DFT results

According to r²SCAN+U, Eu2PuMoO6 [C2/m, no. 12] (remark: One compound that might be among its lowest competing phases, Eu4Mo4O11 (from the Materials Project, space group Pbam, with 76 atoms in its primitive cell), went uncalculated, so the energy above the hull may be too low) has an energy above the ground-state hull of 57 meV atom⁻¹.